Calculated properties

| Compound | Space group | Case | lab value | Functional | Volume per atom [A^3/atom] |
|---|---|---|---|---|---|
| Ba₈V₇O₂₂ | C2/m | - | Ba8V7O22 (R-3m): volume 14.90 Å³/atom (diffraction) | r2SCAN+U | 15.0 |
| Fe₃GaSn₂ | P6/mmm | - | - | r2SCAN meta-GGA | 17.1 |
| C₁₄H₆N₆Se | P1̄ | - | - | r2SCAN+D4 | 10.2 |
| Tl3LuCd4Zn6Mn2Sc2S18 | P2/m | - | - | r2SCAN meta-GGA | 22.5 |
| Sc₄Zr₅S₉ | P6̄m2 | - | - | r2SCAN+rVV10 | 17.6 |
| LiFeV₂O₇ | Cc | - | - | r2SCAN+U | 13.0 |
| Ba₂TaMoO₆ | Fm3̄m | - | - | r2SCAN meta-GGA | 13.8 |
| Y2ZrGeTe6 | C2 | - | - | r2SCAN+rVV10 | 32.9 |
| YNi₂Pd₄ | Cmmm | - | - | DFT (PBEsol) | 14.7 |
| Cu₂RuO₄ | P4₁ | - | - | r2SCAN meta-GGA | 10.7 |
| Ti2FeNi | Fm-3m | no spin | - | r2SCAN meta-GGA | 13.0 |
| BaFe₄As₄ | P4/mmm | - | - | DFT (PBEsol) | 18.4 |
| Th₂COTe | P3m1 | - | - | r2SCAN+rVV10 | 22.2 |
| Mg₂W₃O₈ | P6₃mc | - | - | r2SCANh | 11.0 |
| GdSc3O6 | Pnma | - | - | r2SCAN meta-GGA | 12.3 |
| Ba₃VO₄(PO₄) | R3m | - | - | r2SCAN+U | 15.3 |
| Pd₂CoSb | Fm3̄m | - | - | DFT (PBEsol) | 15.1 |
| MgVN2 | P2/c | - | - | r2SCAN meta-GGA | 9.4 |
| Cu₃RuO₅ | P2₁/c | - | - | r2SCAN meta-GGA | 10.3 |
| delafossite cuprous ferrite | R3̄m | - | volume 11.41 Å³/atom (diffraction) | r2SCAN+U+rVV10 | 11.3 |
| CaGe₂Bi₂ | P3̄ | - | - | r2SCAN meta-GGA | 29.7 |
| LaMnF₆ | P1̄ | - | - | r2SCAN+U | 13.8 |
| WMo₂N | C2/m | - | - | r2SCAN meta-GGA | 12.9 |
| LuScFe₈B₂ | P6/mmm | - | - | r2SCAN meta-GGA | 12.6 |